{"compound": "Y6In2O", "space_group": "Fm-3m, cubic", "method": "LDA", "density of states N(E) averaged over approximately E_F ± 0.2 eV [states/eV per atom]": 0.790}
{"compound": "BaScGaTe4", "space_group": "P-42m, tetragonal", "system": "lattice parameters set to BaAlGaTe4 values", "method": "WC", "calculated band gap [eV]": 1.76}
{"compound": "K2Mg2AsP", "space_group": "P21/m", "system": "2 + 2 superlattice", "method": "r2SCAN", "CBM effective mass [m_e]": 0.20}
{"compound": "Ti2NbC2Si", "space_group": "P63mc, hexagonal", "method": "N12", "density of states N(E) averaged over approximately E_F ± 0.4 eV [states/eV per atom]": 0.308}
{"compound": "Na2LiSb", "space_group": "P63/mmc, hexagonal", "method": "r2SCAN", "calculated band gap [eV]": 1.28}
{"compound": "Ti2SSeTe2", "space_group": "Imm2", "method": "PBEsol", "crystallographic density D_x [g/cm3]": 5.311, "⟨d_NN⟩ [angstrom]": 2.520, "lattice parameter along the a axis [angstrom]": 3.431, "unit-cell parameter b [angstrom]": 11.76, "lattice parameter c [angstrom]": 7.160, "mean bond length between the Ti site and its 4 nearest neighbours [angstrom]": 2.506}
{"compound": "GaP", "space_group": "P-6m2", "method": "r2SCAN", "mean atomic volume [Å³/atom]": 17.4, "experiment": "GaP (F-43m): volume = 20.24 Å³/atom (diffraction)"}
{"compound": "Pd2AgZn", "space_group": "P-1, triclinic", "method": "PBEsol", "density of states N(E) averaged over approximately E_F ± 0.4 eV [states/eV per atom]": 0.448, "largest normal-mode wavenumber at the simulation cell's Brillouin-zone center [cm-1]": 228.2}
{"compound": "Y3IrAg2", "space_group": "P-3m1, trigonal", "method": "PBEsol", "ρ(300 K) [μΩ cm]": 19.8}
{"compound": "Ga3PAsSb", "space_group": "C222, orthorhombic", "method": "HSE06", "E_form [eV/atom]": -0.36}
{"compound": "Mn2C", "space_group": "I4/mcm", "system": "on the lattice of Mn2B", "method": "rSCAN", "magnetic moment per atom [Bohr magnetons per atom]": 1.29}
{"compound": "Pd3Pt3Cu2", "space_group": "Immm, orthorhombic", "method": "HSE06", "bulk modulus K [GPa]": 199}
{"compound": "SrIrCuZn", "space_group": "R3m", "system": "-1% uniaxial strain along [1-100]", "method": "r2SCAN", "average transverse strain [%]": 0.278}
{"compound": "BaMg2AgGa", "space_group": "I4mm", "system": "on the lattice of BaMg2InGa", "method": "r2SCAN", "(ρλ)_c [10⁻¹⁶ Ω m²]": 20.11}
{"compound": "ZrAuIn", "space_group": "P63mc, hexagonal", "method": "LDA", "density of states N(E) averaged over approximately E_F ± 0.2 eV [states/eV per atom]": 0.318}
{"compound": "hafnium monosulfide", "space_group": "P63mc, hexagonal", "method": "LDA", "ΔE relative to P-6m2 [meV per atom]": 610.0}